Simulation summary

Within r2SCAN meta-GGA, Ga$_{2}$Se$_{2}$Te [I4$_{1}$md] (under biaxial strain of -1.5% in the (110) plane) is found to have an energy relative to the unstrained cell of 1.929 meV/atom and a mean in-plane stress, positive in tension of -0.720 GPa. Cd$_{5}$HgO$_{6}$ [C2/m] was studied in r²SCAN+D3(BJ)-ATM (remark: doubtful), where its density of states within about 0.4 eV of the Fermi level equals 0.241 states/eV per atom. Zn$_{4}$N$_{2}$BrI [R$\bar{3}$m] was studied in PET-MAD-S 1.6 (machine-learned potential), where its bulk modulus equals 96 GPa. Ir$_{2}$GeSb [Pmc2$_{1}$] was studied in optB86b-vdW, where its energy of formation equals -0.2 eV/atom. Within sX-LDA, BaMg2Sb2 [I4/mmm] is found to have a theoretical smallest direct gap of 0.923 eV. Within DFT-LDA, MgHf$_{4}$InN$_{2}$ [P$\bar{6}$m2] (remark: doubtful: it includes the strain energy of another functional's geometry) is found to have an energy of formation of -1.3 eV/atom. MgY$_{3}$N [Pm$\bar{3}$m] (under biaxial strain of +3% in the (001) plane) was studied in r2SCAN meta-GGA (remark: doubtful: the average over energy may be far from the value at the Fermi level itself, and can even change the other way), where its density of states within about 0.2 eV of the Fermi level equals 0.760 states/eV per atom. B$_{2}$AsP [P$\bar{4}$m2] (2/2 superlattice) was studied in r2SCAN meta-GGA (remark: doubtful), where its static permittivity equals 9. Within EAM (force field), ZrNi$_{6}$Al [P4/mmm] is found to have a lowest optical phonon at the zone centre (negative if imaginary) of 113.5 cm⁻¹. HfNiBi [F$\bar{4}$3m] was studied in SCAN, where its density of states within about 0.2 eV of the Fermi level equals 0.579 states/eV per atom and its mean Fermi velocity equals 5.103 10⁵ m/s. Within SevenNet-0 (machine-learned potential), YMg$_{2}$SbO$_{6}$ [R3] is found to have a lowest optical phonon at the zone centre (negative if imaginary) of 165.9 cm⁻¹. Within r2SCAN meta-GGA, CaLaIr [P3m1] (on the lattice of SrLaIr) is found to have a lowest optical phonon at the zone centre (negative if imaginary) of 77.59 cm⁻¹, a resistivity from phonons at 300 K (in the basal plane) of 57.66 μΩ cm, a resistivity from phonons at 300 K (along c) of 49.76 μΩ cm, an electron-phonon coupling constant λ of 0.248 and an electrons' mean free path at 300 K of 7.428 nm. Within DFT-LDA, CuPt-type InAlP$_{2}$ (under biaxial strain of -3% in the (0001) plane) is found to have a theoretical smallest direct gap of 1.328 eV. As measured, In0.5Al0.5P (zincblende random alloy, F-43m) has a smallest direct gap of 2.6 eV (film, low-temperature optical absorption). Within HSE06 hybrid DFT, InGa$_{6}$P$_{7}$ [Imm2] (+2.4% (001) biaxial strain, out-of-plane dimension fixed) is found to have a theoretical smallest direct gap of 2.090 eV. Within GW (G₀W₀@r²SCAN), thortveitite-type indium disilicate is found to have a theoretical band gap of 5.3 eV. Sc$_{6}$Ga$_{2}$O [Fm$\bar{3}$m] was studied in r2SCAN meta-GGA, where its density equals 4.229 g/cm³, its mean distance to the nearest neighbour equals 2.377 Å, its lattice constant a equals 8.741 Å and its mean distance from the Ga site to its 12 nearest neighbours equals 3.090 Å.